Computed values

Measurements on Ba2YCu4O8 (Cmmm) find a bulk modulus of 108.4 GPa (powder, synchrotron X-ray diffraction in helium at room temperature). Calculations on Ba2YCu4O8 [Cmmm] with revPBE+D3 yield a bulk modulus of 110 GPa.
Experimentally, CrOCl (Pmmn) has a bulk modulus of 29 GPa (orthorhombic FeOCl-type layered ambient phase, single crystal, single-crystal x-ray diffraction in diamond anvil cell). With SCAN, Reuss's bound, as under hydrostatic pressure, we obtain for CrOCl [Pmmn] a bulk modulus of 15 GPa.
Experimentally, FeSi (P213) has a bulk modulus of 172 GPa (B20, powder, X-ray diffraction in multianvil apparatus). Calculations on naquite (FeSi) with PET-OMat, Reuss's bound at 300 K, on a structure that the potential relaxed and DFT didn't yield a bulk modulus of 207 GPa.
Experiment gives C1 K1 N1 (cubic, Fm-3m) a bulk modulus of 14.3 GPa (single crystal, 298 K, derived from single-crystal elastic constants). Calculations on C1 K1 N1 [Pmmn] with LAK yield a bulk modulus of 20 GPa.
In the lab, Ca(OH)2 (P-3m1) shows a bulk modulus of 31.6 GPa (single crystal, Brillouin scattering). Calculations on portlandite (Ca(OH)2) with B3LYP, Reuss's bound, as under hydrostatic pressure yield a bulk modulus of 17 GPa.
Experimentally, Ta4AlC3 (P63/mmc) has a bulk modulus of 261 GPa (powder, anvil cell compression). Calculations on Ta4AlC3 MAX phase with AM05 yield a bulk modulus of 254 GPa.
In experiments on Ba4 O10 Ru3 (Cmce), the bulk modulus is 113.3 GPa (X-ray diffraction to 5.4 GPa). Calculations on Ba4 O10 Ru3 [Cmce] with DFT-r2SCAN yield a bulk modulus of 109 GPa.
With r²SCANh, Reuss's bound, as under hydrostatic pressure, we obtain for YAB (YAl3(BO3)4) [R32] a bulk modulus of 200 GPa.
As measured, AgGaO2 (R-3m) has a bulk modulus of 172 GPa (delafossite, powder, high-pressure X-ray diffraction). Calculations on alpha-AgGaO2 with PET-MAD, Reuss's bound at 300 K, on a structure that the potential relaxed and DFT didn't yield a bulk modulus of 141 GPa.
Experiment gives FeSO4·H2O (C2/c) a bulk modulus of 45 GPa (high-pressure diffraction). With r²SCAN0, we obtain for kieserite-type FeSO4·H2O a bulk modulus of 52 GPa.
Experiment gives RuAl (Pm-3m) a bulk modulus of 208 GPa. Calculations on CsCl-type RuAl with OFR2 yield a bulk modulus of 222 GPa.
When TbN (Fm-3m) is measured, the bulk modulus is 176 GPa (high-pressure X-ray powder diffraction to 43 GPa). Calculations on rock salt TbN with r²SCAN0 yield a bulk modulus of 178 GPa.
Experiment gives RbI (Fm-3m) a bulk modulus of 13.1 GPa (4.2 K). Calculations on NaCl-type RbI with revTPSS yield a bulk modulus of 9 GPa.
As measured, Hf3N4 (I-43d) has a bulk modulus of 227 GPa (cubic (c-Hf3N4)). Calculations on Th3P4-type Hf3N4 with HSEsol yield a bulk modulus of 257 GPa.
As measured, FeTiO3 (R-3) has a bulk modulus of 181 GPa (powder, synchrotron X-ray diffraction in a multi-anvil press). Calculations on ilmenite FeTiO3 [R-3] with DFT (LDA) yield a bulk modulus of 224 GPa.
Measurements on BaS (Fm-3m) find a bulk modulus of 55.6 GPa. Calculations on rock salt BaS with optB88-vdW yield a bulk modulus of 46 GPa.